Q: What does HSE06@PBE give for lead metaantimonate (P-31m) ((10-10)-plane biaxial strain: +2.4%, cell clamped out of plane)?
A: The computed smallest direct gap is 3.622 eV.

Task: estimate the rSCAN result for titanium (Fm-3m).
Answer: density of states at the Fermi level 1.552 states/eV per atom and mean Fermi velocity 3.608 10⁵ m/s

Task: estimate the r²SCAN+rVV10 result for S3SeTaW (P3m1).
Answer: density of states within about 0.2 eV of the Fermi level 0.393 states/eV per atom

Q: What does r²SCAN+rVV10 give for altaite (lead telluride)?
A: The shear modulus (Hill average) is 27.48 GPa, the Young's modulus (Hill average) is 68.44 GPa and the Poisson's ratio (Hill average) is 0.245.
As measured, PbTe (Fm-3m) has a shear modulus of 23.1 GPa, a Young's modulus of 56.9 GPa and a Poisson's ratio of 0.28 (300 K, ultrasonic pulse-echo).

Q: What does DFT (PBEsol) give for Ba2O6TiZr (Pmm2) (-0.8% uniaxial deformation along [100])?
A: The longest distance from O to its first shell of neighbours is 2.123 Å and the mean transverse strain is 0.202 %.

Q: What does DFT (PBEsol) give for CdO2Zn (I4_1/amd)?
A: The density is 7.620 g/cm³, the mean distance to the nearest neighbour is 2.091 Å, the lattice constant a is 4.552 Å, the lattice constant c is 8.824 Å and the mean distance from the Cd site to its 6 nearest neighbours is 2.317 Å.

Task: estimate the rVV10 result for SSeSn (Cm).
Answer: shear modulus (Hill average) 18.49 GPa and Young's modulus (Hill average) 47.20 GPa

Task: estimate the DFT (PBEsol) result for cadmium metastannate (C2/m) ((010) plane strained biaxially by -1%).
Answer: lattice constant a 13.80 Å, lattice constant b 3.312 Å, lattice constant c 6.254 Å, density 6.726 g/cm³, mean distance to the nearest neighbour 2.043 Å and shortest distance from Sn to its first shell of neighbours 1.963 Å
Experiment gives unstrained CdSnO3 (perovskite type, Pnma) a density of 7.615 g/cm³ (X-ray cell volume).

Q: What does r²SCAN+rVV10 give for Bi3GeSbTe7 (P3m1)?
A: The lattice constant a is 4.339 Å, the lattice constant c is 24.39 Å, the density is 7.158 g/cm³, the mean distance to the nearest neighbour is 3.049 Å, the shortest distance from Te to its first shell of neighbours is 2.997 Å and the longest distance from Te to its first shell of neighbours is 3.264 Å.

Q: What does DFT (r2SCAN) give for SSeW (P-6m2) (remark: doubtful: it includes the strain energy of another functional's geometry)?
A: The energy of formation is -0.72 eV per atom.

Q: What does DFT (PBEsol) give for germanium telluride (F-43m)?
A: The energy of formation is 0.25 eV per atom.
As measured, GeTe (R3m) has a formation enthalpy of -7.8 kcal/mol (298 K).

Task: estimate the DFT (PBEsol) result for WTi2V2C5 (R3m) (+0.8% biaxial strain in the (0001) plane).
Answer: density of states within about 0.2 eV of the Fermi level 0.344 states/eV per atom